We ran HSE12s+SOC on polar orthorhombic zirconia and found that its calculated maximum gap around the Fermi energy is 5.891 eV and its calculated occupied-unoccupied gap is 5.891 eV. Experiment gives ZrO2 (phase not stated) a band gap of 5.8 eV (indirect).
When a neutral missing Bi atom (VBi) in triclinic BiN₉ (space group P-1) (simulation box of 40 atoms) is calculated with optB88-vdW, the calculated maximum gap around the Fermi energy is 2.231 eV and the calculated occupied-unoccupied gap is 0.000 eV.
We ran HSE06 on the neutral Zn self-interstitial (Znᵢ) in monoclinic ordered Cd₀.₅Zn₀.₅In₂O₄ (space group C2/m) (simulation box of 28 atoms) and found that its calculated maximum gap around the Fermi energy is 0.976 eV and its calculated occupied-unoccupied gap is 0.000 eV.
When Hf at the Lu position (HfLu) in hexagonal LuCuO₂ (space group P6₃/mmc) (site fraction 1/8) is calculated with GGA-PBEsol (remark: doubtful: the cell's symmetry or starting geometry may have kept it from a lower structure), the calculated maximum gap around the Fermi energy is 2.283 eV.
When Ge substituting for As in Ag3AsS4 (space group Pmn21) (1 in 4) is calculated with HSE06 (remark: doubtful: a missing or small moment may come from starting with too little spin, or none), the calculated maximum gap around the Fermi energy is 1.601 eV and the calculated occupied-unoccupied gap is 0.000 eV.
When N substituting for O (site 3 of 3) in La2CrO6 (space group C2/c) (1 in 24) is calculated with HSE06, the calculated maximum gap around the Fermi energy is 2.396 eV, the calculated occupied-unoccupied gap is 2.396 eV, the total spin magnetic moment of the cell is 1 Bohr magnetons and the largest local spin magnetic moment μ_spin is 0.796 Bohr magnetons. Measurements on undoped La2CrO6 (C2/c) find a band gap of 2.39 eV (powder, diffuse reflectance absorption edge).
When β-indium monoselenide is calculated with B1WC, the calculated maximum gap around the Fermi energy is 1.231 eV and the calculated occupied-unoccupied gap is 1.231 eV. Experimentally, InSe (P63/mmc) has a band gap of 1.34 eV (single crystal, 17 K, optical absorption edge).
When Pb substituting for In in In2Si2O7 (space group Fd-3m) (1 in 8) is calculated with HSE06 (remark: doubtful: a missing or small moment may come from starting with too little spin, or none), the calculated maximum gap around the Fermi energy is 1.833 eV, the calculated occupied-unoccupied gap is 0.000 eV, the total spin magnetic moment of the cell is 0.000 Bohr magnetons and the largest local spin magnetic moment μ_spin is 0.000 Bohr magnetons.
We ran HSE06 on Lu at the Mg position (LuMg) in γ-magnesium orthogermanate (site fraction 1/8) and found that its calculated maximum gap around the Fermi energy is 4.300 eV and its calculated occupied-unoccupied gap is 0.000 eV. In experiments on Mg2GeO4 (spinel, Fd-3m), the optical gap is 5.1 eV (film, spectroscopic ellipsometry).
We ran HSE06 on Al substituting for In in delafossite AgInO2 (space group R-3m) (1 in 7) and found that its calculated maximum gap around the Fermi energy is 1.782 eV and its calculated occupied-unoccupied gap is 1.782 eV. When undoped AgInO2 (α, delafossite, R-3m) is measured, the band gap is 1.92 eV.
We ran HSE06 on rhombohedral ZnPbF₆ (space group R-3) (remark: doubtful) and found that its calculated maximum gap around the Fermi energy is 4.013 eV.
When monoclinic K₂S₂O₅ (space group P2₁/m) is calculated with LDA, the calculated maximum gap around the Fermi energy is 3.303 eV and the calculated occupied-unoccupied gap is 3.303 eV.
When a neutral Br-on-Cl antisite defect (BrCl) in rhombohedral RbBrCl₂ (space group R-3m) (simulation box of 48 atoms) is calculated with r²SCAN, the calculated maximum gap around the Fermi energy is 2.555 eV and the calculated occupied-unoccupied gap is 2.555 eV.
We ran vdW-DF on Hf at the Ba position (HfBa) (4-fold site) in palmierite-type Ba₃Nb₂O₈ (site fraction 1/6) (remark: doubtful: the moment doesn't fit the electron count, so bands are partly filled on this k-mesh) and found that its calculated maximum gap around the Fermi energy is 2.855 eV and its calculated occupied-unoccupied gap is 0.000 eV.
When W at the Ge position (WGe) in scheelite-type hafnium germanate (site fraction 1/4) is calculated with HSE06, the calculated maximum gap around the Fermi energy is 2.734 eV, the calculated occupied-unoccupied gap is 2.338 eV, the total spin magnetic moment of the cell is 2 Bohr magnetons and the largest local spin magnetic moment μ_spin is 1.002 Bohr magnetons.
When CaSnO3 (space group R-3) is calculated with TASK, the calculated maximum gap around the Fermi energy is 4.933 eV and the calculated occupied-unoccupied gap is 4.933 eV. Measurements on it find a band gap of 4.4 eV (powder, optical absorption).